First-principles data

Within r²SCAN, a (100)-oriented BaRu₂BP surface (I4mm) (thickness t = 4.0 Å) (remark: doubtful) is found to have a density of states within about 0.2 eV of the Fermi energy of 0.449 states/eV per atom.
The (001) surface of Hf3Zr2Ti2N7 (C2/m) (13.9 Å film) was studied in GGA-PBEsol, where its vacuum work function equals 2.53 eV.
ordered GeSe₀.₅Te₀.₅ (Pmc2₁) was studied in HSE, where its calculated Eg equals 1.05 eV.
A (001)-oriented film of MnSi₂ (approximately 15 Å thick, with Sn on the outermost Si sites) was studied in r²SCAN, where its density of states within about 0.2 eV of the Fermi energy equals 0.388 states/eV per atom, its spin polarization near EF equals -39.13 % and its maximum spin magnetic moment on a single atom equals 2.459 μB.
ZnIn₂Se₃S (Cm) was studied in GGA-PBEsol, where its longitudinal wave speed cL in a polycrystal equals 3.601 km s⁻¹, its polycrystalline transverse sound velocity equals 2.000 km s⁻¹ and its Debye temperature (elastic) equals 224.5 K.
Within HISS, a (100)-oriented HfCoSi surface (P4/nmm) (thickness t = 7.4 Å) is found to have a density of states within about 0.2 eV of the Fermi energy of 0.324 states/eV per atom.
As_Ga (q = 0) (site 2 of 3) in ordered In₀.₁₂₅Ga₀.₃₇₅Al₀.₅As (Pm) (pure-element reservoirs, 32-atom supercell) was studied in r²SCAN, where its formation energy equals 2.22 eV.
Within PBEsol+DMFT, v_Mg (q = 0) in MgFeRhPt (F4̄3m) (cell size N_atoms = 32) is found to have a largest paramagnetic-state d-shell local moment at long times of 2.984 μB and a max. instantaneous d moment of 3.101 μB.
Within BEEF-vdW, KHSe₃ (P1̄) (remark: doubtful: it includes the strain energy of another functional's geometry) is found to have a formation energy of -0.34 eV per atom.
Sn_Mg in MgYAl₄ (P3̄m1) (1 in every 6 substituted) was studied in GGA-PBEsol, where its energy of substitution equals 0.25 eV.
Co_Ni in NiAgAl₂ (P4/mmm) (1 in every 8 substituted) was studied in r²SCAN+rVV10 (remark: doubtful), where its density of states within about 0.4 eV of the Fermi energy equals 0.293 states/eV per atom.
Within rVV10, Li₂ThBr₆ (P3̄1m) is found to have a calculated Eg of 3.73 eV.
P substituting for N in CrMo2CN2 (P-6m2) (1 in 8) was studied in r²SCAN+rVV10 (remark: doubtful: the cells may be in different spin or electronic states, so their differences needn't come from the stated change), where its energy of substitution equals 0.89 eV.
Within r²SCAN, an isolated sheet of HfZrTaS₆ is found to have a vacuum work function of 5.23 eV.
Within HSE, the (110) surface of PtNiAl2 (Fm-3m) (8.4 Å film) (remark: doubtful: it includes the strain energy of another functional's geometry) is found to have an E_surf of 1.38 J/m^2.
a (010)-oriented In₂Te surface (C2/m) (thickness t = 10.9 Å) was studied in GGA-PBEsol, where its avg. NN distance rNN equals 2.976 Å, its separation of the film's two opposite outermost atomic planes equals 8.899 Å and its shortest interatomic distance d_min equals 2.917 Å.
Zn_As (next to 4 Y and 2 Zr) in Y₃ZrAs₄ (Cmmm) (1 in every 16 substituted) was studied in HSE, where its energy of substitution equals 3.25 eV.
C_B in CrB-type NiB (dopant: C, 12.5%) was studied in vdW-DF, where its density of states within about 0.4 eV of the Fermi energy equals 0.360 states/eV per atom.
As measured, RbUCuS3 (Cmcm) has a = 3.989, b = 14.399, c = 10.296 Å (153 K, diffraction, on the paper's own axes). Within GGA-PBEsol, RbUCuS₃ (Cmcm) is found to have a length of lattice vector a of 3.896 Å, a lattice parameter b of 14.48 Å and a lattice parameter c of 10.11 Å.
Within GGA-PBEsol, a (101̄0)-oriented HfNi₃Zn₂ surface (P3̄m1) (thickness t = 10.8 Å) is found to have a density of states within about 0.2 eV of the Fermi energy of 0.600 states/eV per atom.
Within r²SCAN, a (110)-oriented Ti₄MoCo₃ surface (P4/mmm) (thickness t = 10.7 Å) is found to have an E_surf of 2.12 J/m^2.
Ge_Al (site 1 of 5) in ScAl₅N₆ (P3m1) (1 in every 20 substituted) was studied in HSE, where its calculated widest gap in the density of states around EF equals 2.894 eV, its calculated energy gap between occupied and unoccupied states equals 0.708 eV, its net spin magnetic moment per cell equals 1 μB and its maximum spin magnetic moment on a single atom equals 0.092 μB.
Within PET-OMat-S (machine-learned potential), Ir₃Ni₄ (I4/mmm) is found to have a mean atomic volume of 12.5 A^3/atom.
When CoSO4 (Pnma) is measured, the ordered moment is 3.2 μB (β, powder, for Co, non-collinear antiferromagnetic state, low temperature, neutron diffraction). Within HSE, CoSO4 (Pnma) (remark: not the ground state) is found to have a calculated widest gap in the density of states around EF of 4.807 eV, a calculated energy gap between occupied and unoccupied states of 4.807 eV and a maximum spin magnetic moment on a single atom of 2.698 μB.